Task: estimate the DFT (r2SCAN) result for Ti₃N₂O₃ (Cm, monoclinic) (biaxially strained by +0.5% in the (010) plane).
Answer: volume 12 A^3/atom

Task: estimate the DFT-PBE result for ordered Sc₀.₈In₀.₂N (R3̄m, rhombohedral) (biaxially strained by +1.6% in the (0001) plane).
Answer: E_strain 7.917 meV/atom and average in-plane normal stress (+ tensile, − compressive) 6.743 GPa

Q: What does DFT-PBEsol give for ordered Sn₀.₅Ge₀.₅Te (R3̄m, rhombohedral) ([112̄0] axis strained uniaxially by +2%)?
A: The volume is 29 A^3/atom.

Task: estimate the PET-OMat-S+D3(BJ) (machine-learned potential) result for Mg₄SSeTe₂ (Pm, monoclinic).
Answer: bulk modulus B 43 GPa

Experimentally, NaBr (Fm-3m) has a highest zone-centre phonon of 135 cm⁻¹ (film, far-infrared transmission).
Task: estimate the r²SCAN+D3(BJ)-ATM result for rock-salt NaBr (Fm3̄m, cubic) (remark: without LO-TO splitting).
Answer: highest phonon wavenumber at q = 0 (without LO–TO splitting) 147 cm^-1

Q: What does rVV10 give for TiFeCl₆ (R3, rhombohedral)?
A: The heat of formation is -1.4 eV per atom.

Task: estimate the PW91 result for InAl3O6 (R3) (+1.5% biaxial strain in the (10-10) plane).
Answer: calculated minimum vertical band gap 3.432 eV

Q: What does DFT-PBEsol give for CsCuSe₂ (Cmcm, orthorhombic)?
A: The heat of formation is -0.5 eV per atom.

Task: estimate the PET-OMAD-S (machine-learned potential) result for cubic TaC (biaxially strained by -1.6% in the (001) plane).
Answer: E_strain 13.68 meV/atom and average in-plane normal stress (+ tensile, − compressive) -12.97 GPa

Task: estimate the DFT (r2SCAN) result for Ag₂AlInTe₄ (I4̄, tetragonal).
Answer: harmonic mean of the directional hole effective masses 0.257 m0

Q: What does DFT-PBEsol give for a two-dimensional crystal of SnSSe (lattice fixed to that of WSSe) (remark: doubtful)?
A: The vacuum work function is 5.4 eV.

Task: estimate the PBE+D3(BJ) result for NbSSe (P6̄m2, hexagonal) (P6̄m2 atomic arrangement with 5% mixed pairs).
Answer: energy relative to the P3m1 ordering 4.539 meV/atom

Task: estimate the vdW-DF-C09 result for MoSeTe (Pm, monoclinic) (biaxially strained by +1.6% in the (001) plane).
Answer: harmonic mean of the directional hole effective masses 1.255 m0, E_strain 6.074 meV/atom and average in-plane normal stress (+ tensile, − compressive) 2.616 GPa

Q: What does DFT-PBEsol give for MgCuO₂ (Pmc2₁, orthorhombic)?
A: The N(E) within ~0.2 eV of E_F is 0.636 states/eV per atom, the DOS spin polarization near E_F is -90.58 % and the largest local spin magnetic moment μ_spin is 0.605 Bohr magnetons.

Measurements on CuInS2 (I-42d) find a band gap of 1.5 eV (chalcopyrite).
Q: What does TASK give for chalcopyrite CuInS₂ (I4̄2d, tetragonal)?
A: The calculated band gap E_g is 0.9 eV.

Q: What does MACE-MPA-0 (machine-learned potential) give for MgCdScGa₃O₈ (R3m, rhombohedral) (remark: without LO-TO splitting)?
A: The highest phonon wavenumber at q = 0 (without LO–TO splitting) is 671 cm^-1.

Q: What does RPBE give for TiNbO₄ (Cmmm, orthorhombic)?
A: The volume is 12 A^3/atom.

Task: estimate the DFT-PBE result for Co₃NiSn₂ (Amm2, orthorhombic) (remark: doubtful: it includes the strain energy of another functional's geometry).
Answer: heat of formation 0.1 eV per atom

Task: estimate the DFT-PBE result for α-Ti (P6₃/mmc, hexagonal) (under biaxial strain of +2.4% in the (0001) plane, other dimensions fixed).
Answer: N(E) within ~0.2 eV of E_F 1.146 states/eV per atom, Fermi velocity averaged over the Fermi surface 2.629 10⁵ m/s, E_strain 15.74 meV/atom and average in-plane normal stress (+ tensile, − compressive) 5.541 GPa

Task: estimate the DFT-PBE result for Co₄NiSi₁₀ (R3̄m, rhombohedral) (biaxially strained by -1.5% in the (101̄0) plane).
Answer: cell length a 3.818 Å, cell length c 45.84 Å, ρ_calc 5.026 g/cm3, mean distance to the closest neighbouring atom 2.287 Å, shortest center-to-vertex distance in the Si coordination polyhedron 2.260 Å and longest center-to-vertex distance in the Si coordination polyhedron 2.708 Å

Q: What does PBE+U give for LiCo2OF3 (R3m)?
A: The magnetic moment is 0.0 μB/atom.

Q: What does DFT (r2SCAN) give for Fe₂Si (P6₃/mmc, hexagonal)?
A: The largest local spin magnetic moment μ_spin is 2.472 Bohr magnetons.

Q: What does BLYP give for TaVSiGe (Pmm2)?
A: The heat of formation is 0.0 eV per atom.

Q: What does DFT-PBEsol give for Al5P4As (R3m)?
A: The heat of formation is -0.5 eV per atom.

Q: What does HSE06@PBE give for ordered NaBr₀.₂₅Cl₀.₇₅ (Pm3̄m, cubic)?
A: The calculated minimum vertical band gap is 6.132 eV.

Q: What does PET-OMat-S (machine-learned potential) give for MnCoC₂O₆ (R3̄, rhombohedral) (remark: not the ground state)?
A: The G_H is 50.50 GPa, the Hill-averaged Young's modulus is 130.6 GPa, the elastic constant C11 is 215.1 GPa, the elastic constant C12 is 81.22 GPa, the elastic constant C13 is 65.58 GPa and the elastic constant C33 is 127.3 GPa.

Task: estimate the DFT-PBEsol result for CdMgTe2 (P3m1) (+1.6% biaxial strain in the (0001) plane, other dimensions held) (remark: without LO-TO splitting).
Answer: highest phonon wavenumber at q = 0 (without LO–TO splitting) 234 cm^-1

Q: What does DFT-PBEsol give for Al₂SnO₅ (Cmcm, orthorhombic) (under biaxial strain of +1.6% in the (001) plane, other dimensions fixed)?
A: The mean distance to the closest neighbouring atom is 1.912 Å, the shortest center-to-vertex distance in the Sn coordination polyhedron is 1.990 Å and the longest center-to-vertex distance in the Sn coordination polyhedron is 2.199 Å.

Task: estimate the DFT-PBE result for PdNiSi₂ (Pmn2₁, orthorhombic).
Answer: N(E) within ~0.2 eV of E_F 0.294 states/eV per atom

Q: What does DFT-PBE give for Sr₂RhO₂S₂ (Imm2, orthorhombic) ([001] axis strained uniaxially by +1.5%)?
A: The volume is 19 A^3/atom.

Task: estimate the DFT-PBEsol result for PbCdTe₂ (C2/m, monoclinic).
Answer: volume 30 A^3/atom

Task: estimate the DFT (r2SCAN) result for Zn7Mg (P-6m2).
Answer: N(E) within ~0.2 eV of E_F 0.211 states/eV per atom